Calculated properties

1. VTiTaO6 (P4_2nm): r2SCAN lattice constant a 4.658 Å, lattice constant c 9.020 Å, density 6.378 g/cm³, mean distance to the nearest neighbour 1.971 Å
2. GeSb2Te4 (R-3m), +1.5% biaxial strain in the (0001) plane: r2SCAN lattice constant a 4.359 Å, lattice constant c 38.58 Å, density 6.487 g/cm³, mean distance to the nearest neighbour 3.020 Å, shortest distance from Sb to its first shell of neighbours 3.049 Å, longest distance from Sb to its first shell of neighbours 3.161 Å; vs measured: unstrained GeSb2Te4 (stable, layered, R-3m): density = 6.467 g/cm³ (calculated from lattice parameters); unstrained GeSb2Te4 (trigonal, R-3m): a = 4.25, c = 41 Å
3. Sn3CGe2 (P-4m2), +1.5% uniaxial strain along [001]: r2SCAN lattice constant a 4.050 Å, lattice constant c 17.71 Å, density 5.870 g/cm³, mean distance to the nearest neighbour 2.465 Å, shortest distance from Sn to its first shell of neighbours 2.333 Å, longest distance from Sn to its first shell of neighbours 2.609 Å
4. α-tetrathiafulvalene (C6H4S4): r2SCAN+D3(BJ) lattice constant a 7.255 Å, lattice constant b 3.893 Å, lattice constant c 13.68 Å, density 1.788 g/cm³, mean distance to the nearest neighbour 1.307 Å, β of the conventional cell 100.7 °; vs measured: a = 7.364, b = 4.023, c = 13.922 Å (295 K, X-ray diffraction, on the paper's own axes)
5. AgCu2SbS4 (I-42m): r2SCAN lattice constant a 5.575 Å, lattice constant c 10.72 Å, density 4.835 g/cm³, mean distance to the nearest neighbour 2.344 Å
6. CrWCo10 (Cm): PBEsol (remark: doubtful) lattice constant a 4.990 Å, lattice constant b 7.963 Å, lattice constant c 6.575 Å, density 10.68 g/cm³, mean distance to the nearest neighbour 2.426 Å, β of the conventional cell 100.9 °
7. GeS2 (I-42d): HSE06 lattice constant a 5.732 Å, lattice constant c 9.013 Å, density 3.068 g/cm³, mean distance to the nearest neighbour 2.226 Å, shortest distance from S to its first shell of neighbours 2.226 Å, longest distance from S to its first shell of neighbours 2.226 Å; vs measured: a = 5.48, c = 9.14 Å (II); GeS2 (orthorhombic, Fdd2): density = 2.942 g/cm³ (287 K)
8. Zr2TiS2Se4 (P3m1): r2SCAN+D3(BJ) lattice constant a 3.672 Å, lattice constant c 18.03 Å, density 4.813 g/cm³, mean distance to the nearest neighbour 2.602 Å